DFT results

Compound	Space group	System	Method	Volume per atom [Å³/atom]	experiment
InSb-I	-	-	PET-OMat-S (machine-learned potential)	36.5	volume = 34.12 Å³/atom (diffraction)
Pt3Ti2Se10	P-3m1	-1.2% biaxial strain in the (0001) plane	GFN1-xTB (tight binding)	18.5	-
NbVO4	Cmmm	-	MACE-MPA-0 (machine-learned potential)	11.6	-
HgCdSeTe	R3m	-	SevenNet-0 (machine-learned potential)	33.4	-